Computed values

| Compound | Space group | System | experiment | Functional | Remark | Result |
|---|---|---|---|---|---|---|
| Ba2LaNbO6 | C2/m | - | - | MGGAC | doubtful | hole effective mass (harmonic mean over directions) 3.113 mₑ |
| CuLi5O2Te | #123 | - | - | r2SCAN | - | calculated E_gap 1.9 eV |
| YLiBr4 | #10 | uniaxial strain ε = +2% along [010] | - | HSEsol | - | calculated E_gap 4.3 eV |
| Sr4WSnO8 | P4/mmm | +4.5% uniaxial strain along [100] | - | EV93 | - | electronic density of states near the Fermi level (within about 0.4 eV) 0.233 states/eV per atom |
| Zn2HgSn2Te5 | #160 | - | - | r2SCAN | - | ρ 5.604 g/cm3; nearest-neighbor distance averaged over all atoms 2.811 Å; length of lattice vector a 4.418 Å; lattice constant c 63.47 Å; Sn-site bond length averaged over the 4 nearest neighbours 3.131 Å |
| Ga4Al3Sb3As4 | Imm2 | - | - | HSE06 | - | calculated smallest valence-to-conduction band gap at the same k-point 1.035 eV |
| CoCuLuP2 | #119 | - | - | HSE06 | - | calculated E_gap 0.0 eV |
| C6H9GaF3NO | #14 | - | - | rVV10 | - | Hill shear modulus 7.04 GPa; VRH-averaged elastic modulus E 18.33 GPa; VRH Poisson's ratio 0.302 |
| Ga2Ca3O6 | #139 | - | - | r2SCAN | - | hole effective mass (harmonic mean over directions) 1.076 mₑ |
| Cu3Au-type Pt3Ti | - | uniaxial strain ε = -1% along [110] | - | PBEsol+D3(BJ) | - | calculated E_gap 0.0 eV |
| MnFeNi4Ga2 | P4/mmm | - | - | PBEsol | - | net magnetic moment μ 0.9 μ_B/atom |
| wurtzite CdTe | P63mc | - | CdTe (F-43m): volume = 34.01 Å³/atom (diffraction) | Stillinger-Weber (force field) | - | V/N 34 A^3/atom |
| Pd6MnZr | #123 | in the TaMnPd6 lattice | - | r2SCAN | - | bulk modulus B0 198 GPa |
| Cd4Te3S | Pm-3m | - | - | optB88-vdW | - | bulk modulus B0 52 GPa |
| Cu2Cs3I | #123 | in the Cs3Au2I lattice | - | r2SCAN | - | calculated smallest valence-to-conduction band gap at the same k-point 1.402 eV |
| AgYSe2 | #12 | (100)-plane biaxial strain: +1.5% | - | SCAN+rVV10 | - | calculated E_gap 2.2 eV |